| crystal | symmetry | observed | functional | volume per atom [Å^3/atom] |
|---|---|---|---|---|
| Y5In3 | P63/mcm | - | DFT-r2SCAN | 29 |
| Au4O4Si | P4_2/n | - | DFT-r2SCAN | 15 |
| In2Rh2Sn | P-3m1 | - | r²SCAN+rVV10 | 19 |
| CHf2Zn | Cmcm | - | DFT-r2SCAN | 16 |
| TbMn2Ge2 | I4/mmm | - | DFT-r2SCAN | 18 |
| Ga7Pt3 | Im-3m | - | DFT-r2SCAN | 17 |
| Dy3In3Pd2 | Cmcm | - | r²SCAN+rVV10 | 23 |
| Sb2SnTe4 | R-3m | volume = 31.94 Å³/atom (diffraction) | HSE06+D3 | 30 |
| thenardite (disodium sulfate) | Fddd | volume = 12.67 Å³/atom (diffraction) | DFT-r2SCAN | 12 |
| AlAsSZn | R3m | - | HSEsol | 21 |
| monoclinic bismuth scandium oxide | - | BiScO3 (C2): volume = 13.73 Å³/atom (diffraction) | r²SCAN+rVV10 | 14 |
| Fe2Ga3Mn | P4/mmm | - | DFT-r2SCAN | 14 |